Formula; Symmetry; Case; Theory; Volume [Å³/atom]; observed
monoclinic GeSi2O6; C2; -; DFT-LDA; 12.5; -
trigonal W2MoS4Se2; P3m1; -2% uniaxial strain parallel to [0001]; PBE+D3(BJ); 17.8; -
hunchunite (Au2Pb); -; under biaxial strain of +3.6% in the (110) plane; DFT (PBEsol); 21.7; unstrained Au2Pb (Fd-3m): volume = 20.75 Å³/atom (diffraction)
rhombohedral Sc2TeO6; R-3; -; MACE-MPA-0 (machine-learned potential); 15.1; -
orthorhombic ZnSiN2; -; 15 GPa; DFT (PBEsol); 9.6; -
hexagonal NbMo3N4; P-6m2; under biaxial strain of +2% in the (10-10) plane; r2SCAN meta-GGA; 10.5; -
monoclinic CoPtGeSi; Pm; -; PET-OMat-S (machine-learned potential); 14.4; -
trigonal ordered Hg0.5Zn0.5Se; P3m1; under biaxial strain of +1% in the (0001) plane; DFT (PBE); 27.3; -